{"compound": "Fr2TlAlF6", "space_group": "Fm-3m", "method": "HSE06", "cell parameter a [Å]": 9.224, "crystal density [g/cm³]": 6.697, "mean nearest-neighbour distance [Å]": 2.218, "smallest interatomic separation [Å]": 1.829}
{"compound": "YHg3", "space_group": "P63/mmc", "system": "Au substituting for Hg, 1 in 18", "method": "r²SCAN", "cell parameter a [Å]": 6.594, "lattice parameter c [Å]": 4.894, "average distance from the dopant site to its 12 nearest neighbors [Å]": 3.179, "relative variation of the volume per atom [%]": -0.670}
{"compound": "BaSrHfNbO6", "space_group": "F-43m", "system": "nitrogen on the oxygen site (N_O), 1/24 substitution", "method": "r²SCAN", "cell parameter a [Å]": 8.222, "average distance from the dopant site to its 2 nearest neighbors [Å]": 2.004, "relative variation of the volume per atom [%]": 0.180}
{"compound": "wolframite-type nickel molybdate", "system": "calcium on the molybdenum site (Ca_Mo), 12.5% Ca doping", "method": "r²SCAN", "remark": "not the ground state", "cell parameter a [Å]": 4.551, "unit-cell parameter b [Å]": 5.613, "lattice parameter c [Å]": 4.916, "average distance from the dopant site to its 6 nearest neighbors [Å]": 2.266, "relative variation of the volume per atom [%]": -0.228}
{"compound": "tantala (Ta2O5)", "space_group": "Cmmm", "system": "palladium on the tantalum site (Pd_Ta), 25% Pd doping", "method": "r²SCAN", "cell parameter a [Å]": 3.870, "unit-cell parameter b [Å]": 12.82, "lattice parameter c [Å]": 3.832, "average distance from the dopant site to its 6 nearest neighbors [Å]": 1.959, "relative variation of the volume per atom [%]": -1.493}
{"compound": "CaPdO3", "space_group": "P6322", "method": "r²SCAN", "cell parameter a [Å]": 5.436, "lattice parameter c [Å]": 5.322}
{"compound": "Cu2WO4", "space_group": "P-1", "system": "beryllium on the copper site (Be_Cu) (site 1 of 5), 1/8 substitution", "method": "r²SCAN", "cell parameter a [Å]": 5.683, "unit-cell parameter b [Å]": 7.889, "lattice parameter c [Å]": 8.201, "average distance from the dopant site to its 2 nearest neighbors [Å]": 1.572, "relative variation of the volume per atom [%]": -1.212}
{"compound": "Mg2CdSe3", "space_group": "Cc", "system": "As substituting for Se (site 2 of 3), 1 in 18", "method": "r²SCAN", "cell parameter a [Å]": 7.337, "unit-cell parameter b [Å]": 12.83, "lattice parameter c [Å]": 7.300, "average distance from the dopant site to its 4 nearest neighbors [Å]": 2.626, "relative variation of the volume per atom [%]": 0.263}
{"compound": "Mn4ZnN3", "space_group": "P63/mmc", "system": "Al substituting for Zn, 16.7% Al", "method": "GGA-PBEsol", "cell parameter a [Å]": 2.814, "lattice parameter c [Å]": 21.89, "average distance from the dopant site to its 12 nearest neighbors [Å]": 2.727, "relative variation of the volume per atom [%]": -0.032}
{"compound": "BaSn3O4", "space_group": "P-62c", "system": "Bi substituting for Sn, 1 in 12", "method": "r²SCAN", "cell parameter a [Å]": 7.722, "lattice parameter c [Å]": 6.043, "average distance from the dopant site to its 3 nearest neighbors [Å]": 2.262, "relative variation of the volume per atom [%]": 0.046}
{"compound": "Ru5Pt7", "space_group": "Cm", "method": "r²SCAN", "cell parameter a [Å]": 11.66, "unit-cell parameter b [Å]": 3.843, "lattice parameter c [Å]": 8.697}
{"compound": "MgAgAs-type TiPtGe", "method": "GGA-PBEsol", "cell parameter a [Å]": 5.920, "expt.": "a = 5.935 Å (powder, diffraction)"}
{"compound": "Fe13Ge3", "space_group": "Pm-3m", "system": "ruthenium on the germanium site (Ru_Ge), 1/6 substitution", "method": "r²SCAN", "cell parameter a [Å]": 5.785, "average distance from the dopant site to its 8 nearest neighbors [Å]": 2.512, "relative variation of the volume per atom [%]": 0.966}
{"compound": "Ti2Ga", "space_group": "I4/mmm", "method": "r²SCAN", "cell parameter a [Å]": 3.186, "lattice parameter c [Å]": 9.559}
{"compound": "Cs3H2Br", "space_group": "P-3m1", "system": "rubidium on the cesium site (Rb_Cs) (next to 6 H), 1/12 substitution", "method": "r²SCAN", "cell parameter a [Å]": 4.724, "lattice parameter c [Å]": 11.64, "average distance from the dopant site to its 6 nearest neighbors [Å]": 3.167, "relative variation of the volume per atom [%]": -1.270}
{"compound": "MnPdAl2", "space_group": "P4/mmm", "method": "r²SCAN", "cell parameter a [Å]": 2.887, "lattice parameter c [Å]": 6.738}